Calculated properties

In the lab, CdO (Fm-3m) at ambient pressure shows a volume of 12.95 Å³/atom (diffraction). We ran DFT-LDA on CdO (space group Fm-3m) (at 8 GPa) and found that its volume is 11.9 Å³ per atom.
When LiBiSe$_{2}$ (space group R$\bar{3}$m, #166) is calculated with DFT (PBEsol), the formation energy is -0.73 eV per atom.
When ordered Cd$_{0.5}$Zn$_{0.5}$O (space group P$\bar{4}$m2, #115) (on the lattice of MgZnO2) is calculated with DFT (PBE) (remark: doubtful: the gap is so narrow that the bands may be crossed or inverted), the calculated smallest direct gap is 0.063 eV.
When tetragonal perovskite SrHfO$_{3}$ is calculated with MACE-MPA-0+D3(BJ) (machine-learned potential), the volume is 13.7 Å³ per atom.
We ran TPSS on CuAgGa$_{2}$Se$_{4}$ (space group I$\bar{4}$, #82) and found that its calculated smallest direct gap is 0.313 eV.
In experiments on HAlO2 (Pmn21) at ambient pressure, the volume is 7.05 Å³/atom (diffraction). We ran SCAN on δ-HAlO$_{2}$ (space group Pmn2$_{1}$, #31) (at 10 GPa) and found that its volume is 6.7 Å³ per atom.
As measured, CdS (P63mc) has a formation enthalpy of -162 kJ/mol, or -0.84 eV/atom (α (hexagonal), 298 K). We ran DFT-LDA on wurtzite CdS (space group P63mc) and found that its formation energy is -0.68 eV per atom.
When Ge3Si5 (space group Cm) (-0.75% uniaxial strain along [100]) is calculated with PBE0@PBE, the calculated smallest direct gap is 2.056 eV.
We ran GFN1-xTB (tight binding) on Ti$_{8}$CN$_{3}$ (space group P2/m, #10) (at 9 GPa) (remark: doubtful: it relaxed to a cell whose proportions differ from the given one's by over 8%) and found that its volume is 11.8 Å³ per atom.
When TlHg3 (space group Pm-3m) (on the lattice of MgHg3) is calculated with vdW-DF-C09, the density of states within about 0.2 eV of the Fermi level is 0.266 states/eV per atom.
When ZrSn$_{4}$S$_{8}$Se$_{2}$ (space group P3m1, #156) (+0.5% biaxial strain in the (0001) plane) is calculated with DFT-LDA, the hole mass (harmonic mean over directions) is 0.806 m_e.
When InGa$_{5}$As$_{3}$Bi$_{3}$ (space group P3m1, #156) is calculated with PET-OMat-S+D3(BJ) (machine-learned potential), the shear modulus (Hill average) is 22.64 GPa, the Young's modulus (Hill average) is 58.83 GPa, the elastic constant C11 is 80.64 GPa, the elastic constant C12 is 39.20 GPa, the elastic constant C13 is 25.83 GPa and the elastic constant C33 is 96.49 GPa.